CoPrSbH(100) surface in P4/nmm / r²SCAN / work function: 3.47 eV
Cu9Mg2La(10-12) surface in P63/mmc / r²SCAN / work function: 4.05 eV
Cd8Te7S in F-43m / a search for surface states (r²SCAN+rVV10) / calculated reach of empty surface states into the gap: 0.00 eV / calculated reach of filled surface states into the gap: 0.00 eV / calculated part of the gap that surface states fill: 0.00 eV
GaCo4Mn2Ge(11-20) surface in R-3m / PET-MAD / adsorption energy of whole N2 by a learned potential, which relaxed the structures: -1.30 eV
Ni12La2P7 in P-6 / r²SCAN / volume: 12.8 Å³/atom
Sn(SeO3)2 in Pa-3, no spin / r²SCAN / density: 4.47 g/cm³ / cohesive energy: 3.95 eV/atom; vs experiment: Sn(SeO3)2 (α, cubic, Pa-3): density 4.534 g/cm³ (single crystal, calculated from X-ray cell)
hcp Hf in P63/mmc / r²SCAN (remark: −4.03 eV and −3.24 eV on other faces) / adsorption energy of O by r2SCAN: -3.88 eV
wurtz-stannite CdAg2SiS4 / DD-r²SCANH with spin-orbit coupling / calculated band gap: 2.64 eV; vs experiment: band gap 2.56 eV (powder, diffuse reflectance)
Rb-microcline (AlRbSi3O8), (001) facet / r²SCAN+rVV10 / semilocal ionisation energy: 7.12 eV / semilocal electron affinity: 1.55 eV
Ti3ZrBa4O12 in R3m / HSE / energy of formation: -3.28 eV/atom
Sc3Zr2Si3 in P63/mcm, (0001) surface / r²SCAN / surface energy: 1.55 J/m2
CdCu2GeS4 in Pc / r²SCAN / binding energy of a hydrogen-like donor: 19.4 meV / orbital radius of a hydrogen-like donor: 35.6 Å / static permittivity that screens a point charge: 10.4
Al4B6O15(3-1-21) surface in R3 / r²SCAN+rVV10 / surface energy: 1.23 J/m2
HgMg3S4 in P-43m / HSE / energy of formation: -1.24 eV/atom
ZrHf15O32 in Im-3m / r²SCAN / volume: 10.7 Å³/atom
CsAsTeO6 in P312 / HSE / calculated least direct gap: 5.20 eV / calculated band gap with spin-orbit coupling: 4.89 eV / density: 4.76 g/cm³ / energy above competing phases: -48 meV/atom
Lu17Al6WO36 in P1, (101) surface / r²SCAN (remark: may be polar) / surface energy: 1.62 J/m2
Co4MgTb in F-43m / r²SCAN (remark: 4f moments left out) / net moment: 0.93 μB/atom; vs experiment: saturation moment per atom 0.4667 μB (powder, 10 K, saturation magnetization)
Be4MgTe5 in P3m1 / r²SCAN+rVV10 / energy of formation: -0.52 eV/atom
SnInBa(10-14) surface in P63/mmc, slab: large / RPBE / adsorption energy of O by RPBE: -0.76 eV
SnAl2O4 in Ama2 / HSE / calculated least direct gap: 4.75 eV / calculated band gap with spin-orbit coupling: 4.65 eV / density: 3.97 g/cm³ / energy above competing phases: 71 meV/atom
ZnMg4Sr in Pmma, hydrogen in an interstitial position (H_i) / r²SCAN / binding energy of one added H atom: 0.40 eV / volume that one added H atom takes up: -1.4 Å³ / change of the cell's net moment with one H atom added: 0.00 μB
Al9Ni2Ba in P6/mmm / r²SCAN / density: 3.87 g/cm³ / energy above competing phases: -10 meV/atom / cohesive energy: 4.04 eV/atom / states at Fermi level: 0.33 per eV per atom; vs experiment: density 3.8 g/cm³ (single crystal, measured density)
NbCoO4 in C2/m, start: r²SCAN / G0W0 from r²SCAN / least direct gap by G0W0 from r2SCAN: 1.82 eV / excess of the least direct gap over the band gap by G0W0 from r2SCAN: 0.00 eV